DFT results

cubic perovskite BaZrO3 / LDA / volume: 14.4 Å³ per atom; vs experiment: volume = 14.73 Å³/atom (diffraction)
LaLuO3 in P3m1 / LDA / volume: 13.7 Å³ per atom
YSc2AlN4 in R3m / PBE / volume: 11.5 Å³ per atom
PdNiGeSi in P4mm, +0.8% biaxial strain in the (100) plane / PET-OMat-S (machine-learned potential) / volume: 13.9 Å³ per atom
wurtzite GaP / revPBE / volume: 21.2 Å³ per atom; vs experiment: GaP (F-43m): volume = 20.24 Å³/atom (diffraction)
SrAg5 in P6/mmm / PBEsol / volume: 20.9 Å³ per atom; vs experiment: volume = 21.29 Å³/atom (diffraction)
ordered AlP0.5As0.5 in R3m, -1.5% uniaxial strain along [0001] / LDA / volume: 21.0 Å³ per atom
ordered CdS0.25Se0.5Te0.25 in P3m1 / Stillinger-Weber (force field) / volume: 28.4 Å³ per atom